First-principles data

* alpha-tungsten trioxide in P4/nmm, biaxial ε∥ = -1.2%, (100) plane: MS-PBEl computed band gap 0.69 eV; vs measured: unstrained WO3 (monoclinic, P21/c): band gap 2.8 eV
* tetragonal AgAuGa2Se4 in I-4: HISS computed smallest direct gap 1.286 eV, hole mass (harmonic mean over directions) 0.281 m_e
* FrCuO2 in Cmcm: M06-SX computed band gap 3.66 eV
* Ba2AgAuSb2 in P-6m2: GGA-PBEsol (remark: without LO-TO splitting) highest zone-center phonon frequency 155 cm-1
* tetragonal VGeSi in I4mm, using the WGeSi cell parameters: rev-vdW-DF2 density of states within about 0.2 eV of the Fermi level 0.471 states/eV per atom, mean Fermi velocity 4.610 10⁵ m/s
* orthorhombic NbAuLi in Cmme: GGA-PBEsol lowest optical phonon at the zone centre (negative if imaginary) 41.47 cm⁻¹
* rhombohedral germanium telluride: HISS+SOC (remark: without LO-TO splitting) highest zone-center phonon frequency 172 cm-1; vs measured: highest zone-centre phonon 123 cm⁻¹ (Raman)
* trigonal Sc2InGaO6 in P-3m1, at 1.5 gigapascals: HSE lattice constant a 3.354 Å, lattice constant c 12.35 Å, density 5.113 g/cm³, mean distance to the nearest neighbour 2.055 Å, shortest distance from O to its first shell of neighbours 1.936 Å, longest distance from O to its first shell of neighbours 2.201 Å
* monoclinic SrGe4O9 in C2: r²SCAN density 4.939 g/cm³, mean distance to the nearest neighbour 1.814 Å, lattice constant a 7.298 Å, lattice constant b 11.42 Å, lattice constant c 4.662 Å, β of the conventional cell 115.4 °
* cubic BaFeO3 in Pm-3m, +2.4% biaxial strain in the (111) plane: HISS lowest optical phonon at the zone centre (negative if imaginary) 87.95 cm⁻¹
* CsRbNa4Cu2S4 in Cmmm: r2SCAN+D4 hole mass (harmonic mean over directions) 1.705 m_e
* rhombohedral Au3NbSe3Te in R3m: PET-OMat-S+D3(BJ) (machine-learned potential) volume 27.4 Å³/atom
* Al2S2Se in Imm2, on the lattice of Ga2S2Se: HSE computed band gap 2.18 eV
* hexagonal Ge2Si3 in P63/mmc: HSE volume 18.4 Å³/atom
* tetragonal Sc2RhNi in P4/mmm: PET-OMat-S (machine-learned potential) lowest optical phonon at the zone centre (negative if imaginary) 124.3 cm⁻¹
* orthorhombic SrSbO2Cl in Cmcm: GGA-PBEsol hole mass (harmonic mean over directions) 2.471 m_e, shear modulus (Hill average) 27.67 GPa, Young's modulus (Hill average) 70.88 GPa, Poisson's ratio (Hill average) 0.281, longitudinal speed of sound in a polycrystal 4.254 km/s, transverse speed of sound in a polycrystal 2.348 km/s
* orthorhombic Mg2PN3 in Cmc21, biaxial ε∥ = +1%, (100) plane: r²SCAN lowest optical phonon at the zone centre (negative if imaginary) 235.5 cm⁻¹, mean electronic relative permittivity 3.985, long-wavelength refractive index (mean over directions) 1.996
* tetragonal Li2PbGeS4 in I-42m, under uniaxial strain of -2.4% in the [001] direction: r²SCAN lattice constant a 6.571 Å, lattice constant c 7.683 Å, density 4.225 g/cm³, mean distance to the nearest neighbour 2.388 Å, shortest distance from Pb to its first shell of neighbours 3.092 Å, longest distance from Pb to its first shell of neighbours 3.161 Å; vs measured: unstrained Li2PbGeS4 (I-42m): a = 6.522, c = 7.76 Å; unstrained Li2PbGeS4 (tetragonal, I-42m): density 4.244 g/cm³ (173 K, calculated from X-ray cell)
* HgAl2 in Fm-3m, on the lattice of AuAl2: LDA lowest optical phonon at the zone centre (negative if imaginary) 254.8 cm⁻¹
* rhombohedral GaAlPAs in R3m, uniaxial [0001] strain of -3%, laterally clamped: r²SCAN computed band gap 1.50 eV
* tetragonal GaBN2 in P-4m2: HSE (remark: doubtful: the cell and its end members may not have kept one structure) energy of mixing from GaN and BN in the F-43m structure 365.7 meV/atom
* TaAl5 in Amm2: SCAN density of states within about 0.2 eV of the Fermi level 0.342 states/eV per atom
* orthorhombic SrAg2GaSn in Imm2: PET-MAD-S 1.6 (machine-learned potential) volume 23.4 Å³/atom
* Mg2SiGeAs4 in I-4: AM05 volume 24.6 Å³/atom
* trigonal In2GaN3 in P-3m1, at 20 gigapascals: DD-r2SCANH computed band gap 2.31 eV
* Mg2Cd2HgSe5 in Imm2: PBEsol+D3 hole mass (harmonic mean over directions) 0.347 m_e
* tetragonal AuPd in I41/amd, using the AuCu cell parameters: r²SCAN mean distance to the nearest neighbour 2.686 Å, mean distance from the Pd site to its 12 nearest neighbours 2.748 Å
* BaMgO2 in P4/nmm: LDA volume 14.6 Å³/atom
* tetragonal Rb2BaMgSb2 in P-4m2: optB88-vdW (remark: doubtful) hole mass (harmonic mean over directions) 2.563 m_e
* monoclinic Mg3ZnCd in Cm: rMS-RPBEl (remark: doubtful: the cell and its end members may not have kept one structure) energy of mixing from Mg3Zn2 and Mg3Cd2 in the Immm structure 7.739 meV/atom
* CsKPdCl4 in Pmmm, -1.5% biaxial strain in the (001) plane: GGA-PBEsol energy relative to the unstrained cell 1.228 meV/atom, mean in-plane stress, positive in tension -0.418 GPa
* monoclinic InAlGaP3 in Cc: GFN1-xTB (tight binding) volume 23.1 Å³/atom